DFT (PBEsol) predicts that beta-gallium sesquioxide (ε_biax = +1.5% in the (001) plane) has a maximum first-shell Ga–neighbour separation r_max of 2.098 angstrom and a strain perpendicular to the (001) plane of -0.916 %.

PET-MAD-S 1.6 (machine-learned potential) predicts that hafnium(III) nitride in P63/mmc (ε_biax = +3% in the (0001) plane) has a volume per atom of 12.1 Å3/atom. Experimentally, unstrained HfN (Fm-3m) has a volume of 11.53 Å³/atom (diffraction).

GW (G0W0 from PBE) predicts that 3R-molybdenum(IV) telluride has a theoretical energy band gap of 0.96 eV. Measurements on MoTe2 (P63/mmc) find a band gap of 1.0 eV (indirect, bulk).

r²SCAN+D3(BJ) gives Bi4S3Te3 in C2/m (at 3 GPa) a volume per atom of 28.9 Å3/atom.

GFN1-xTB (tight binding) predicts that Al4P2AsSb in Pmm2 (+3% uniaxial strain along [001], other dimensions held) has a strain energy of 5.883 meV/atom and a uniaxial stress (tension positive) of 2.792 GPa.

DFT (r2SCAN) gives SnSi3O8 in R3m a volume per atom of 19.3 Å3/atom.

DFT (r2SCAN) gives Fe2VO5 in Cmcm a net magnetization of 0.00 μ_B/atom.

rigid-ion Morse (force field) predicts that MgZnO2 in I-42d (+1% biaxial strain in the (100) plane) has a volume per atom of 11.9 Å3/atom.

DFT (PBEsol) gives BaCaAu2Si2 in Pmm2 (-4.5% strain along the [001] axis, no transverse cell relaxation) a N(E) within ~0.2 eV of E_F of 0.559 states/eV per atom and a uniaxial stress (tension positive) of -6.606 GPa.

revPBE predicts that Mg2CdZnSe4 in Pm (+2% uniaxial strain along [100], other dimensions held) has a strain energy of 2.797 meV/atom and a uniaxial stress (tension positive) of 1.584 GPa.

PET-OMat-S (machine-learned potential) predicts that PtNi3Al4 in Pm has a lowest Γ-point phonon frequency excluding acoustic modes (imaginary reported as negative) of 101.6 cm^-1.

DFT (PBE) predicts that Ti7Nb2 in P-6m2 (-0.8% uniaxial strain along [0001]) has a volume per atom of 17.3 Å3/atom.

rev-vdW-DF2 predicts that WMoSe2Te2 in Pm (uniaxially strained by +1% along [100]) has a N(E) within ~0.4 eV of E_F of 0.317 states/eV per atom, a strain energy of 1.083 meV/atom and a uniaxial stress (tension positive) of 1.437 GPa.

PET-OMAD-S (machine-learned potential) gives beta-quartz silicon(IV) oxide (uniaxially strained by +2% along [0001]) a strain energy of 1.710 meV/atom and a uniaxial stress (tension positive) of 2.003 GPa.

MACE-MPA-0+D3(BJ) (machine-learned potential) predicts that Ga5ScN6 in R3 has a Voigt–Reuss–Hill shear modulus of 84.57 GPa, an aggregate Young's modulus Y (VRH) of 216.1 GPa, a C11 of 290.6 GPa, a C12 of 121.4 GPa, a C13 of 84.78 GPa and a C33 of 297.6 GPa.

EAM (force field) gives FeCo5Pt6 in Cmmm (ε_biax = +3% in the (001) plane) a strain energy of 22.41 meV/atom and an average in-plane stress (tensile positive) of 9.353 GPa.

DFT (PBE) gives LaPd2Si3 in P6/mmm (remark: doubtful) a N(E) within ~0.2 eV of E_F of 0.433 states/eV per atom.

DFT (r2SCAN) gives AgO4I in I-42m a theoretical direct gap E_g,dir of 0.905 eV.

optB86b-vdW predicts that WMoN2 in Pmc21 (ε_biax = +3% in the (100) plane) has a volume per atom of 10.5 Å3/atom.

rev-vdW-DF2 predicts that PbSnBr4 in R-3m has a lowest Γ-point phonon frequency excluding acoustic modes (imaginary reported as negative) of 16.10 cm^-1.

MACE-MPA-0 (machine-learned potential) gives ZnIn2SiO6 in P-6m2 a lowest Γ-point phonon frequency excluding acoustic modes (imaginary reported as negative) of 64.38 cm^-1.

DFT (r2SCAN) gives NaCl-type strontium monoxide (pressure: 2 GPa) a volume per atom of 16.9 Å3/atom. When SrO (Fm-3m) at ambient pressure is measured, the volume is 14.99 Å³/atom (diffraction).

DFT (PBE) predicts that TaNbV2O10 in Pm (remark: doubtful) has a conduction-band effective mass of 1.59 mₑ.

MACE-MPA-0 (machine-learned potential) predicts that SnSi4C5 in Imm2 (ε_biax = +1% in the (001) plane) has a volume per atom of 11.7 Å3/atom.

DFT (PBEsol) gives NaAlTe2 in I4/mcm (uniaxially strained by +4.5% along [100]) a volume per atom of 28.1 Å3/atom.

PET-MAD-S 1.6 (machine-learned potential) gives Al3PAsSb in P3m1 (at 4 GPa) a lowest Γ-point phonon frequency excluding acoustic modes (imaginary reported as negative) of 54.61 cm^-1.

PET-MAD-S 1.6 (machine-learned potential) predicts that Ag4InGe in P-6m2 has a lowest Γ-point phonon frequency excluding acoustic modes (imaginary reported as negative) of -42.05 cm^-1.

DFT-LDA predicts that BeMg3Hg3S7 in R3m has a lattice parameter along the a axis of 3.946 angstrom, a unit-cell edge length c of 68.52 angstrom, a crystallographic density D_x of 4.897 g/cm³ and a mean distance to the closest neighbouring atom of 2.374 angstrom.

SevenNet-l3i5 (machine-learned potential) gives niobium monoarsenide in I41md (uniaxially strained by +1.2% along [001]) a volume per atom of 17.9 Å3/atom. When unstrained NbAs (I41md) is measured, the volume is 17.39 Å³/atom (diffraction).

DFT (PBE) gives Sn in I4/mmm a bulk modulus B_0 of 32 GPa. Measurements on Sn (I41/amd) find a bulk modulus of 52 GPa.

DFT (PBEsol) predicts that Na4MoWO8 in F-43m (-1.2% uniaxial strain along [110]) has a strain energy of 0.532 meV/atom and a uniaxial stress (tension positive) of -0.909 GPa.

DFT-LDA predicts that an ultrathin sheet of Ta3NbS8 has a theoretical energy band gap of 0.00 eV.